First-principles data

- Zn3SnO5 (space group #31): r²SCAN+rVV10 volume 11.6 Å³/atom
- zinc dihydride (space group #122): DFT-r2SCAN energy of formation 0.07 eV/atom
- CaGaSb2 (space group Pbam): DFT-r2SCAN calculated band gap 0.00 eV
- LiLuPtSn (space group F-43m): r²SCAN+rVV10 volume 17.8 Å³/atom
- Pd3Bi (space group #221): r²SCAN+rVV10 energy of formation -0.23 eV/atom
- palladium difluoride (space group #14), spin polarization neglected: r²SCAN+U volume 14.5 Å³/atom; vs experiment: PdF2 (P42/mnm): volume 13.87 Å³/atom (diffraction)
- FeCoAs2 (space group #11): DFT-r2SCAN bulk modulus 130 GPa
- Mo7Si3 (space group #119): DFT-r2SCAN volume 14.4 Å³/atom
- BiTi2O6 (space group #189): r²SCAN+rVV10 net moment 0.10 μB/atom
- InTaF8 (space group P321): r²SCAN+rVV10 density 5.62 g/cm³, energy above competing phases 2 meV/atom, cohesive energy 5.03 eV/atom
- Cs3Na2Tl4Sn2 (space group #71): DFT-r2SCAN density 6.08 g/cm³, cohesive energy 2.00 eV/atom
- InGeO (space group #225): DFT-r2SCAN energy of formation -0.63 eV/atom
- HfMn3Co4 (space group Im-3m): DFT-r2SCAN shear modulus 97 GPa, Young's modulus 246 GPa
- Mn2FeAl8 (space group #63), spin polarization neglected: DFT-r2SCAN volume 13.8 Å³/atom
- Cu3NiO6 (space group P1): r²SCAN+U density 6.07 g/cm³, energy above competing phases 97 meV/atom
- V7CrGa4N4 (space group #12): DFT-r2SCAN largest atomic moment 2.19 μB, magnetisation 0.00 T, size of the spin polarisation at Fermi level 0.00 %, lead of parallel spins over the best other order -16 meV per magnetic atom
- Na2CoN (space group #164): DFT-r2SCAN shear modulus 28 GPa, Young's modulus 72 GPa
- Cu2ZrGeO6 (space group C2/m): r²SCAN+U energy of formation -2.02 eV/atom
- Ga2SiN3 (space group #164): DFT-r2SCAN net moment 0.00 μB/atom
- Co4Ni3Pd (space group #123): DFT-r2SCAN shear modulus 71 GPa, Young's modulus 191 GPa
- Y2IrO5 (space group #19): DFT-r2SCAN energy of formation -2.67 eV/atom
- Ti3BO (space group #166): DFT-r2SCAN volume 11.7 Å³/atom
- K4Mg2TiIrO6F6 (space group #139): r²SCAN+rVV10 largest atomic moment 0.94 μB, magnetisation 0.00 T, lead of parallel spins over the best other order -68 meV per magnetic atom
- Bi2SnS5 (space group #55): r²SCAN+rVV10 density 6.36 g/cm³, energy above competing phases 57 meV/atom, cohesive energy 3.41 eV/atom